PtSTe [F$\bar{4}$3m]
functional: DFT-r2SCAN
volume: 25.2 Å³ per atom

Cs$_{2}$AgAuTiS$_{4}$ [C222], at 1 gigapascals
functional: DFT-PBEsol
volume: 25.6 Å³ per atom

La$_{2}$SeO [P4/mmm]
functional: DFT-r2SCAN
volume: 23.5 Å³ per atom

Fe$_{2}$Ni$_{2}$Al [R$\bar{3}$m]
functional: DFT-PBEsol
volume: 11.2 Å³ per atom

ZrGe [P6$_{3}$/mmc]
functional: DFT-r2SCAN
volume: 20.4 Å³ per atom

SnSi$_{5}$ [I$\bar{4}$m2], at 4.5 gigapascals
functional: BEEF-vdW
volume: 21.5 Å³ per atom

La3As2Bi [P-3m1]
functional: HSEsol
volume: 30.8 Å³ per atom

FeB [Cmcm]
functional: DFT-r2SCAN
volume: 8.1 Å³ per atom
expt.: FeB (Pnma): volume 8.23 Å³/atom (300 K, diffraction)

Hg$_{6}$SeTe$_{5}$ [P3m1]
functional: DFT-r2SCAN
volume: 34.6 Å³ per atom

CuAlSTe [Cc], +2% (001) biaxial strain
functional: PET-OMAD-S+D3(BJ) (machine-learned potential)
volume: 21.5 Å³ per atom

β-Nb$_{2}$C [P$\bar{3}$1m]
functional: DFT (LDA)
volume: 13.6 Å³ per atom

gamma-Si3N4 [Fd-3m], +3% biaxial strain in the (111) plane
functional: sX-LDA
volume: 8.4 Å³ per atom
expt.: unstrained Si3N4 (P63/m): volume 10.39 Å³/atom (200 K, diffraction)

Cd2ZnS2Te [Imm2]
functional: DFT-r2SCAN
volume: 26.3 Å³ per atom

Hf$_{3}$TaCN$_{3}$ [P3m1]
functional: PET-OMat-S (machine-learned potential)
volume: 11.6 Å³ per atom

SrBi2SnO6 [R3], at 4 GPa
functional: r2SCAN+SOC
volume: 14.9 Å³ per atom

Na2CdGeSe4 [I-42m]
functional: DFT-r2SCAN
volume: 24.4 Å³ per atom